Formula & Space group & Case & Functional & Remark & Result & experimental value \\
\hline
monoclinic magnesium zinc cadmium oxide (Mg$_2$ZnCd$_2$O$_5$) & Cm & - & r2SCAN+D4 & doubtful: it includes the strain energy of another functional's geometry & ΔE$_f$ -2.0 eV per atom & - \\
triclinic V$_2$OF$_4$ & P$\bar{1}$ & - & HSE06 & - & a-axis length 4.848 Å; b-axis lattice constant 5.578 Å; unit cell dimension c 6.743 Å & - \\
rhombohedral NaSr$_3$PbB$_3$N$_6$ & R$\bar{3}$m & - & PET-OMAD-S (machine-learned potential) & - & arithmetic mean of the Voigt and Reuss shear moduli 44.49 GPa; modulus of elasticity (Hill average) 111.5 GPa; maximum phonon frequency at Γ (simulation cell) 1676 1/cm; Poisson's ratio (Hill) 0.253; speed of sound (longitudinal, polycrystalline) 5.284 km/s; transverse acoustic velocity v$_T$ in polycrystalline form 3.039 km/s & - \\
Zr6FeSi2 & P31m & Pb substituting for Si, 1 in 6 & rMS-RPBEl & - & density of states within about 0.4 eV of the Fermi energy 1.031 states/eV per atom & - \\
monoclinic Sn$_4$Ge$_3$Si$_3$ & Cm & neutral $\mathrm{V_{Sn}}$ defect (next to 4 Ge), 30-atom cell & r2SCAN & - & average displacement of first-nearest-neighbor atoms away from the defect site -0.759 Å; largest displacement of a host atom 2.521 Å & - \\
tetragonal VRh$_2$Ga intermetallic & I4/mmm & (100) surface, 7.8 Å film & HISS & - & net magnetization 0.5 μ_B/atom & - \\
Ag9In2Bi & P4/mmm & neutral In interstitial, 24-atom cell, from the pure elements & mBEEF & doubtful: it includes the strain energy of another functional's geometry & defect formation energy 1.9 eV & - \\
monoclinic zirconium tin platinum sulfide (ZrSnPtS$_6$) & Cm & - & rVV10 & - & electron band mass 0.98 mₑ & - \\
monoclinic ZrTa$_5$Mo$_6$ intermetallic & C2/m & neutral $\mathrm{V_{Ta}}$ defect (site 3 of 3), 24-atom cell & HSE06 & - & density of states within about 0.4 eV of the Fermi energy 0.812 states/eV per atom & - \\
monoclinic indium aluminum gallium phosphide (InAlGaP$_3$) & Cm & - & PET-OMAD-S (machine-learned potential) & - & V/N 22 Å³/atom & - \\
monoclinic potassium lithium thorium sulfide (K$_2$Li$_2$ThS$_4$) & C2/m & - & PET-MAD-S 1.6 (machine-learned potential) & - & compression modulus 34 GPa & - \\
orthorhombic HfZr$_2$Rh$_2$NiAl$_3$ & Amm2 & (010) surface, 18.2 Å film & vdW-DF3-opt1 & - & work function 4.0 eV & - \\
trigonal NiSe (nickel monoselenide) & P$\bar{3}$m1 & - & r2SCAN+rVV10 & - & V/N 18 Å³/atom & NiSe (P63/mmc): volume 15.55 Å³/atom (diffraction) \\
monoclinic Ga$_4$SiGeO$_2$ & C2 & - & r2SCAN & - & V/N 17 Å³/atom & - \\
orthorhombic barium cadmium phosphide (Ba$_2$CdP$_2$) & Cmc2$_1$ & - & PBEsol & - & hole conductivity effective mass (directional harmonic mean) 0.324 mₑ; arithmetic mean of the Voigt and Reuss shear moduli 25.24 GPa; modulus of elasticity (Hill average) 63.34 GPa; Poisson's ratio (Hill) 0.255; speed of sound (longitudinal, polycrystalline) 3.901 km/s & - \\
monoclinic calcium manganese phosphide (Ca$_5$MnP$_4$) & Cm & (010) surface, 4.0 Å film & r2SCAN & not the ground state & net magnetization 0.5 μ_B/atom & - \\
trigonal barium nickel fluoride (Ba$_2$NiF$_6$) & P$\bar{3}$m1 & - & HSE12s & - & net magnetization 0.2 μ_B/atom & - \\
TiAl5 & Cmmm & neutral Ti vacancy, 36-atom cell & r2SCAN & - & density of states within about 0.4 eV of the Fermi energy 0.478 states/eV per atom & - \\
trigonal barium strontium sulfide (Ba$_2$SrS$_3$) & P$\bar{3}$m1 & (10$\bar{1}$0) surface, 7.6 Å film & HSEsol & - & conduction band minimum below the vacuum level 2.4 eV & - \\
cubic barium lanthanum rhodium oxide (Ba$_2$LaRhO$_6$) & Fm$\bar{3}$m & (110) surface, 9.0 Å film & PBEsol & - & net magnetization 0.2 μ_B/atom & - \\
tetragonal CoAu$_5$ intermetallic & P4/mmm & (101) surface, 11.1 Å film & PBEsol & - & work function 5.1 eV & - \\
cubic MnRuNiAl intermetallic & F$\bar{4}$3m & $\mathrm{Co_{Ru}}$ defect, 1 in 8 & PBEsol+DMFT & - & largest lasting magnetic moment of any d shell in the paramagnetic regime 3.451 μB; highest instantaneous on-site magnetic moment of the d electrons 3.637 μB & - \\
Bi2O2S & Pnnm & (001) surface, 5.7 Å film & PBEsol & - & specific surface energy 0.9 J/m2 & - \\
hexagonal SrPtGa intermetallic & P$\bar{6}$m2 & $\mathrm{Si_{Ga}}$ defect, 1 in 8 & SCAN & doubtful: it includes the strain energy of another functional's geometry & substitution energy -0.2 eV & - \\
orthorhombic Al$_5$As$_2$P$_2$Sb & Imm2 & - & mTASK & - & computed E$_g$ 1.8 eV & - \\
Ta2Ru3Pd3 & Pmmm & Ag substituting for Pd (next to 2 Pd, 6 Ru and 4 Ta), 1 in 12 & HSE06 & - & density of states within about 0.4 eV of the Fermi energy 0.470 states/eV per atom & - \\
SrPdAuGa2 & Cmme & - & HSE06 & - & density of states within about 0.4 eV of the Fermi energy 0.410 states/eV per atom & - \\
monoclinic manganese vanadium selenide (MnVSe$_3$) & Pm & neutral $\mathrm{v_{Se}}$ defect (next to 3 V), 30-atom cell, from the pure elements & r2SCAN & doubtful: it includes the strain energy of another functional's geometry & defect formation energy 1.9 eV & - \\
orthorhombic HfSc$_5$Au$_8$ intermetallic & Cmmm & - & PET-OMAD-S (machine-learned potential) & - & compression modulus 107 GPa & - \\
monoclinic Hf$_5$TiCN$_5$ & Pm & neutral $\mathrm{V_{N}}$ defect (site 3 of 5), 24-atom cell, from the pure elements & r2SCAN+SOC & doubtful: it includes the strain energy of another functional's geometry & defect formation energy 3.4 eV & - \\
tetragonal CoPtPdNi intermetallic & I$\bar{4}$m2 & - & r2SCAN & doubtful: the cell isn't fully relaxed & computed E$_g$ 0.0 eV & - \\
khatyrkite (Al$_2$Cu) & - & $\mathrm{Li_{Al}}$ defect, 6.25% Li & r2SCAN & - & a-axis length 6.012 Å; unit cell dimension c 4.780 Å; avg. dopant–NN distance (15 neighbors) 2.918 Å; relative change in volume per atom 0.001 % & - \\